intermetallic Ca2PtBi3 (space group No. 155)
functional: PET-OMat-S (machine-learned potential)
remark: doubtful: this method may have relaxed the cell to another structure than the given one
Γ-point frequency of the computational cell's topmost phonon branch: 188.1 cm-1

NiSb2 (space group Fm-3m)
functional: HSE06
volume: 21.2 Å³ per atom
experiment: NiSb2 (Pnnm): volume = 20.95 Å³/atom (diffraction)